Compound; Symmetry; Case; Functional; Remark; Result; experiment
Cd1 Te2 Zn1; Pmc21, no. 26; -; PET-OMat-S (machine-learned potential); -; atomic volume 32.8 Å³ per atom; -
brownmillerite dicalcium aluminate; -; -; r²SCAN+D3(BJ); -; formation energy per atom -3.36 eV atom⁻¹; Ca2Al2O5 (phase not stated): formation enthalpy -704 kcal/mol (298 K)
Ge1 Nb2 Sc2 Sn1; Imma, no. 74; -; AM05; doubtful: it includes the strain energy of another functional's geometry; formation energy per atom -0.54 eV atom⁻¹; -
Cd1 Na2 Se4 Si1; I-4, no. 82; -; PET-OMat-S+D3(BJ) (machine-learned potential); doubtful: it relaxed to a cell whose proportions differ from the given one's by over 8%; lowest Γ-point phonon frequency excluding acoustic modes (imaginary reported as negative) 48.75 cm^-1; -
Ir3 Mg1; Imm2, no. 44; under an applied pressure of 12 GPa; GGA-PBEsol; -; lowest Γ-point phonon frequency excluding acoustic modes (imaginary reported as negative) 125.9 cm^-1; -
Al2 As1 O8 P1; Cmmm, no. 65; -; DFT-LDA; without LO-TO splitting; highest phonon wavenumber at q = 0 (without LO–TO splitting) 878 cm^-1; -
Ga6 In1 P7; R3m, no. 160; ε_biax = -2% in the (0001) plane; DSH+SOC; -; theoretical energy band gap 1.75 eV; -
Gd1 O1 Se2 Te1; P4/nmm, no. 129; [100]–[001] shear strain: +2.4%; PET-OMat-S (machine-learned potential); -; lowest Γ-point phonon frequency excluding acoustic modes (imaginary reported as negative) 33.23 cm^-1; -
tetragonal VIr; -; ε_biax = +1% in the (100) plane; HSE06 hybrid DFT; without LO-TO splitting; highest phonon wavenumber at q = 0 (without LO–TO splitting) 245 cm^-1; -
Al1 B2 P4 Sb1; Pm, no. 6; -; GAM; -; formation energy per atom 0.38 eV atom⁻¹; -
Ca1 Co1 Ge2 Ru1; I-4m2, no. 119; -; r2SCAN meta-GGA; -; atomic volume 17.1 Å³ per atom; -
B4NP2As; Pm; -; GGA-PBEsol; -; formation energy per atom -0.22 eV atom⁻¹; -
Si4 Ta1 Ti1; Amm2, no. 38; -; DFT-LDA; -; average DOS within approximately ±0.2 eV of the Fermi level 0.457 states/eV per atom; -
beta-silver aluminate; -; uniaxial strain ∥ [001]: +1.5%; GGA-PBEsol; -; "strain-induced change in total energy 1.111 meV per atom; uniaxial tensile stress (negative in compression) 1.938 GPa"; -
Be1 Li1 N1; P63/mmc, no. 194; -; GGA-PBEsol; -; atomic volume 7.7 Å³ per atom; Be1 Li1 N1 (P21/c): volume 8.58 Å³/atom (diffraction)
O4 Si1 Sn1; I-4, no. 82; -; DD-RSH-CAM; -; theoretical energy band gap 7.93 eV; -
calcium metaphosphate; C2/m, no. 12; -; GGA-PBEsol; without LO-TO splitting; highest phonon wavenumber at q = 0 (without LO–TO splitting) 1246 cm^-1; -
ZrWPtS6; P3m1; -; rVV10; -; "elastic constant C33 45.69 GPa; elastic constant C44 16.40 GPa; isotropic Poisson ratio (VRH) 0.234"; -
P1 Sb1 Y2; P4/mmm, no. 123; -; HSE06 hybrid DFT; without LO-TO splitting; highest phonon wavenumber at q = 0 (without LO–TO splitting) 214 cm^-1; -
Cl3 K2 Tl1; Immm, no. 71; -; SCAN; doubtful: it includes the strain energy of another functional's geometry; formation energy per atom -1.86 eV atom⁻¹; -
Bi2 O7 Si2; C2/m, no. 12; under an applied pressure of 12 GPa; mBEEF; -; theoretical minimum vertical band gap 3.166 eV; -
Hf3Te2; I4/mmm; -0.75% biaxial strain in the (001) plane; optB88-vdW; -; atomic volume 25.0 Å³ per atom; -
Lu2AlGaW2O12; P-3; -; r2SCAN meta-GGA; doubtful; hole effective mass (harmonic mean over directions) 2.224 m0; -
Ge3 Y1; Cmcm, no. 63; uniaxial strain ∥ [010]: -1%; r²SCAN+D3(BJ)-ATM; -; "average DOS within approximately ±0.2 eV of the Fermi level 0.296 states/eV per atom; strain-induced change in total energy 0.836 meV per atom; uniaxial tensile stress (negative in compression) -1.339 GPa"; -
Al2 Ca1 Ga1 Si1; I4mm, no. 107; same cell size and shape as BaAl2GaSi; r2SCAN meta-GGA; -; average DOS within approximately ±0.2 eV of the Fermi level 0.419 states/eV per atom; -
Co1 Ga1 Mn4; C2/m, no. 12; -; GGA-PBEsol; doubtful; "average DOS within approximately ±0.4 eV of the Fermi level 0.975 states/eV per atom; spin polarisation of the electronic states near the Fermi level -9.62 %; highest zone-center phonon frequency of the computed cell 303.5 cm^-1; largest single-site spin moment (m_max) 1.985 μ_B"; -
Ta2FeCoNi4; Cmmm; -; EAM (force field); -; "shear modulus (VRH average) 78.36 GPa; VRH Young's modulus 209.6 GPa; highest zone-center phonon frequency of the computed cell 300.1 cm^-1; mixing energy relative to TaCoNi2 and TaFeNi2 in the I4/mmm structure -3.753 meV per atom; isotropic Poisson ratio (VRH) 0.338; longitudinal sound velocity v_l (polycrystalline) 5.092 km/s"; -
Cs2RbSbF6; Fm-3m; -; HSE06 hybrid DFT; without LO-TO splitting; highest phonon wavenumber at q = 0 (without LO–TO splitting) 456 cm^-1; -
Ag2 I5 Rb3; Immm, no. 71; -; DFT-LDA; doubtful; hole effective mass (harmonic mean over directions) 0.770 m0; -
Au1 Ge2 Zr1; P4/nmm, no. 129; -; HSE06 hybrid DFT; -; B_0 127 GPa; -
SnGeSi4; I-4m2; -; GAM; -; "elastic constant C13 46.18 GPa; elastic constant C33 133.9 GPa; elastic constant C44 66.58 GPa; isotropic Poisson ratio (VRH) 0.201; Vickers hardness predicted by an empirical model 8.460 GPa; longitudinal sound velocity v_l (polycrystalline) 6.405 km/s"; -
Mg2 O3 Zn1; Cc, no. 9; ε_biax = +1.2% in the (001) plane; rigid-ion Morse (force field); -; "strain-induced change in total energy 2.376 meV per atom; average of the two in-plane principal stresses (tension taken as positive) 2.631 GPa"; -